| crystal | space group | case | method | result | observed |
|---|---|---|---|---|---|
| Ni-Al compound Ni5Al6 | P-3m1 | (01-13) slab, non-spin-polarized | DFT-r2SCAN | work function 4.65 eV | - |
| Mo2C | Pbcn | - | DFT-r2SCAN | elongation of the equilibrium shape 1.04; flatness of the equilibrium shape 1.045; share of the equilibrium shape on its main form of face 33 %; mean surface energy of the equilibrium shape 2.82 J/m²; formation energy of a 5 nm particle 0.143 eV per atom; sphericity of the equilibrium shape 0.95 | - |
| tin vanadium oxide (SnV4O12) | C2/c | - | DFT-PBEsol | calculated band gap 2.26 eV | - |
| Ti5Si2Sb | I4/mcm | - | DFT-r2SCAN | bulk modulus 138 GPa | - |
| Zn8In7Al8SbO32 | C2/m | - | r2SCANh | calculated band gap with spin-orbit coupling 2.10 eV; density 5.59 g/cm³; energy above competing phases 122 meV/atom | - |
| thorium nickel silicide (ThNi5Si3) | Pnma | (3 0 1) slab, non-spin-polarized | DFT-r2SCAN | surface energy 1.94 J/m2 | - |
| Cs2Mn2C12O12·2H2O | P21/c | - | DFT-r2SCAN | largest atomic moment 4.22 μB; magnetisation 0.00 T; lead of parallel spins over the best other order -4 meV per magnetic atom | - |
| Ni2In-type GaPtMn(10-12) surface | - | - | DFT-r2SCAN | surface energy 1.33 J/m2 | - |
| silver indium aluminum selenide (Ag3InAl2Se6) | I-4 | (1 0 3) slab | r2SCAN+rVV10 | semilocal electron affinity 4.48 eV; semilocal ionisation energy 5.82 eV | - |
| Ca-Ni-Al compound CaNiAl2 | Cmcm | - | DFT-r2SCAN | volume 18.6 Å³/atom | - |
| Sr-Ag compound SrAg | Pnma | (4 1 0) slab | DFT-r2SCAN | work function 2.77 eV | - |
| wurtzite MgSe(11-20) surface | - | - | DFT-r2SCAN | surface energy 0.51 J/m2 | - |
| V3Si2O8 | Cmce | - | DFT-r2SCAN | formation energy -2.76 eV/atom | - |
| In-Pb-Bi compound In4PbBi3 | I4/mcm | (1 0 3) slab | r2SCAN+rVV10 | surface energy 0.50 J/m2 | - |
| Gd3As2Te | P-3m1 | - | r2SCAN+rVV10 | volume 26.6 Å³/atom | - |
| fct PtCo | - | - | r2SCAN+rVV10 | volume 13.2 Å³/atom | volume = 13.34 Å³/atom (diffraction) |